First-principles data

With GGA-PBEsol, we obtain for TiRh3 in Pm-3m a resistivity ρ at 300 K of 11.4 μΩ·cm. Calculations on Mg3Rh2CuIn3 in P-62m with r²SCAN yield a resistivity ρ at 300 K of 18.6 μΩ·cm. With GGA-PBEsol, we obtain for SrNiAlGe2 in I4mm a resistivity ρ at 300 K of 16.0 μΩ·cm. With r²SCAN, we obtain for Zr2CO in R-3m (under uniaxial strain of -0.5% in the [0001] direction) a resistivity ρ at 300 K of 16.9 μΩ·cm. Calculations on ordered Ta1.5Nb0.5W in P4/mmm with GGA-PBEsol yield a resistivity ρ at 300 K of 11.6 μΩ·cm. Calculations on NbW3Mo2C3 in P3m1 with r²SCAN yield a resistivity ρ at 300 K of 16.4 μΩ·cm. With r²SCAN, we obtain for Nb6WAl in Pm-3 a resistivity ρ at 300 K of 54.6 μΩ·cm. With GGA-PBEsol, we obtain for Ti2WSi6 in C222 a resistivity ρ at 300 K of 15.3 μΩ·cm. Calculations on MgTi2Rh3 in P4/mmm with GGA-PBEsol yield a resistivity ρ at 300 K of 44.9 μΩ·cm. Calculations on ordered Mg0.5Zn0.5Lu in P4/mmm (at the lattice parameters of MgLa2Zn) with GGA-PBEsol yield a resistivity ρ at 300 K of 44.2 μΩ·cm. In experiments on Ag3Sn (Cu3Ti type (oP8), Pmmn), the resistivity is 12.5 μΩ cm. With r²SCAN, we obtain for Ag3Sn in P63/mmc a resistivity ρ at 300 K of 10.6 μΩ·cm. With r²SCAN, we obtain for RhCu5 in P4/mmm (at the lattice parameters of AuCu5) a resistivity ρ at 300 K of 11.7 μΩ·cm. Calculations on NbRhIr2 in P4/mmm (at the lattice parameters of NbRhCo2) with r²SCAN yield a resistivity ρ at 300 K of 4.0 μΩ·cm. Calculations on SrNi2In2 in I4/mmm with r²SCAN yield a resistivity ρ at 300 K of 12.1 μΩ·cm. With r²SCAN, we obtain for ScAgGa in Imm2 a resistivity ρ at 300 K of 23.3 μΩ·cm. With GGA-PBEsol, we obtain for TaZr2Ge6 in C222 a resistivity ρ at 300 K of 18.4 μΩ·cm. Calculations on YZrSnC in P-6m2 with r²SCAN yield a resistivity ρ at 300 K of 26.9 μΩ·cm. Calculations on W4Ti2C3Si3 in P3m1 with GGA-PBEsol yield a resistivity ρ at 300 K of 71.0 μΩ·cm. With GGA-PBEsol, we obtain for CaAu5 in F-43m (at the lattice parameters of SrAu5) a resistivity ρ at 300 K of 33.5 μΩ·cm. With GGA-PBEsol, we obtain for Ta2ZrAsP2 in Amm2 a resistivity ρ at 300 K of 65.0 μΩ·cm. With r²SCAN, we obtain for ordered TaW0.5Mo0.5 in Fm-3m (remark: doubtful: two programs disagree under PBEsol) a resistivity ρ at 300 K of 6.2 μΩ·cm. Experimentally, PdTe (NiAs-type hexagonal, P63/mmc) has a resistivity of 61.7 μΩ cm (single crystal, 300 K, four-probe resistivity). Calculations on PdTe in Cmcm with r²SCAN yield a resistivity ρ at 300 K of 19.1 μΩ·cm. Calculations on VTi3C4 in I4/mmm with r²SCAN yield a resistivity ρ at 300 K of 30.3 μΩ·cm. With GGA-PBEsol, we obtain for CaPt2B2C in I4/mmm (at the lattice parameters of SrPt2B2C) a resistivity ρ at 300 K of 20.1 μΩ·cm.